rev-vdW-DF2 predicts that a neutral selenium vacancy defect (site 6 of 9) in Cd₁₀SSe₉ (space group P1) (pure-element reservoirs, 40-atom supercell) (remark: doubtful: it includes the strain energy of another functional's geometry) has a defect formation energy of 1.9 eV.
PBE predicts that a gold dopant on a cobalt site (4-fold site) in Ti₄Co₇Ge₆ (space group Im-3m) (dopant: Au, 14.3%) has a lattice parameter along the a axis of 7.775 Å, a doped-site bond distance d_avg, averaged over the 4 nearest neighbours of 2.549 Å and a relative change in volume per atom of 4.660 %.
rev-vdW-DF2 predicts that the (001) surface of MnAs (space group Pnma) (t_film = 8.9 Å) (remark: doubtful: it includes the strain energy of another functional's geometry) has a surface energy γ of 1.6 J/m^2.
PBE predicts that Ta₂W (space group P4/mmm) has an average DOS within approximately ±0.2 eV of the Fermi level of 0.925 states/eV per atom.
optB88-vdW predicts that a nanosheet of Bi₄O₄Cl₃Br (space group Amm2) (number of layers: 2) (remark: doubtful) has an ionization energy of 7.8 eV.
r²SCAN+rVV10 predicts that a neutral Ga-on-S antisite in a sheet of GaS (36-atom cell) (remark: doubtful) has a total magnetic moment per cell of 1 Bohr magnetons.
PBE+D3(BJ) predicts that Bi substituting for Se (next to 1 Mo and 2 W) in TaW2MoSe8 (space group Pmm2) (1 in 16) has a lattice parameter along the a axis of 3.311 Å, a unit-cell edge length b of 12.86 Å, a unit cell dimension c of 5.759 Å, a doped-site bond distance d_avg, averaged over the 3 nearest neighbours of 2.899 Å and a relative change in volume per atom of 1.518 %.
TPSS predicts that δ-Pd₂Al₃ has an average DOS within approximately ±0.4 eV of the Fermi level of 0.247 states/eV per atom.
When GeSe (Pnma) is measured, the electron affinity is 4.27 eV (ionisation energy less the band gap). optB88-vdW predicts that a nanosheet of rhombohedral GeSe (space group R3m) (1-layer) (remark: doubtful) has an electron affinity χ of 3.7 eV.
GLLB-SC gives the (11-20) surface of Mg₂AsI (space group R3m) (t_film = 4.4 Å) a computed band gap of 4.2 eV.
PBE predicts that a neutral selenium vacancy defect in a sheet of MnP₂GeSe₆ (pure-element reservoirs, 30-atom supercell) (remark: doubtful: it includes the strain energy of another functional's geometry) has a defect formation energy of 0.4 eV.
r2SCAN gives a sheet of Hf3Se5Te an ionization energy of 5.6 eV.
LDA gives a sheet of ScInSe3 (space group P3m1) (2 layers) (remark: doubtful: the k-mesh, or the interpolation on it, may be too coarse) a work function of 3.9 eV.
Experimentally, In2O3 (Ia-3) has an electron affinity of 4.45 eV. HSE06@PBE predicts that the (0001) surface of corundum-type In2O3 (space group R-3c) (7.4 Å film) has an electron affinity χ of 4.8 eV.
HSE06@PBE predicts that the (100) surface of Sn₂SSe (space group Pmn2₁) (t_film = 8.2 Å) has an ionization energy of 5.4 eV.
revPBE predicts that Cd₂HfSnO₆ (space group Cm) (remark: doubtful) has a directionally averaged hole effective mass (harmonic mean) of 2.718 m_0.
Measurements on Mo2Se3Te (alloy, P63/mmc) find an optical gap of 1.42 eV (1 layer, photoluminescence peak). HSE06@PBE predicts that Mo₂Se₃Te (space group Cm) has a computed E_g^dir of 1.525 eV.
PBE predicts that η-AuSn₄ (space group Ccce) has an average DOS within approximately ±0.2 eV of the Fermi level of 0.473 states/eV per atom.
r2SCAN predicts that the (010) surface of HfTa₂Nb₂C₅ (space group Imm2) (t_film = 4.5 Å) has a surface energy γ of 1.8 J/m^2.
HSE06@PBE predicts that the (100) surface of Ga2AlNP2 (space group Imm2) (5.4 Å film) has a computed band gap of 1.0 eV.
PET-MAD-S 1.6+D3(BJ) (machine-learned potential) predicts that ZrSn3Se8 (space group P-3m1) has a cell volume per atom of 26 Å3/atom.
Measurements on the (100) surface of Ga2O3 (C2/m) find an electron affinity of 4 eV (single crystal, (100) face, photoemission spectroscopy). PBEsol predicts that the (100) surface of beta-Ga₂O₃ (t_film = 6.0 Å) has an electron affinity χ of 4.8 eV.
PBE+D3(BJ) predicts that HfSSe (space group C2/m) has a cell volume per atom of 23 Å3/atom.
In experiments on the (110) surface of GaSb (F-43m), the electron affinity is 4.06 eV (single crystal, (110) face, photoelectric threshold minus gap). PBE predicts that the (110) surface of zinc-blende GaSb (space group F-43m) (8.6 Å film) has an electron affinity χ of 3.7 eV.
Experiment gives undoped AgAlS2 (I-42d) a band gap of 3.19 eV (single crystal, 300 K, thermoreflectance). r²SCAN+D3(BJ)-ATM gives a scandium dopant on an aluminum site in AgAlS₂ (space group P3m1) (1 out of 9) a computed widest band gap in the vicinity of the Fermi level of 2.273 eV and a computed energy gap between occupied and unoccupied states of 2.273 eV.
optB88-vdW gives WC-type CrC (remark: doubtful: it includes the strain energy of another functional's geometry) a formation energy from the elements of -0.1 eV per atom.
Experimentally, WSSe (alloy, P63/mmc) has an optical gap of 1.77 eV (1 layer, micro-photoluminescence peak). LDA gives a nanosheet of WSSe (space group P-3m1) (number of layers: 4) a computed E_g^dir of 1.798 eV.
SevenNet-0 (machine-learned potential) predicts that neutral zinc on the magnesium site (site 2 of 2) in Mg₄ZnO₅ (space group R-3m) (pure-element reservoirs, 40-atom supercell) has a defect formation energy of 2.7 eV.
MS2 gives TiTaO₄ (space group Cmmm) a maximum site-projected spin moment of 0.462 Bohr magnetons.
r2SCAN predicts that a zirconium dopant on a niobium site (site 3 of 3) in NbSiC₂ (space group P3m1) (1 out of 9) has an average DOS within approximately ±0.4 eV of the Fermi level of 0.318 states/eV per atom.
MACE-MPA-0 (machine-learned potential) gives Mg₂TiSnO₆ (space group R3) a formation energy from the elements of -2.6 eV per atom.
r2SCAN gives In₄Ga₂P₃Sb₂As (space group Cm) (remark: doubtful: it includes the strain energy of another functional's geometry) a formation energy from the elements of -0.3 eV per atom.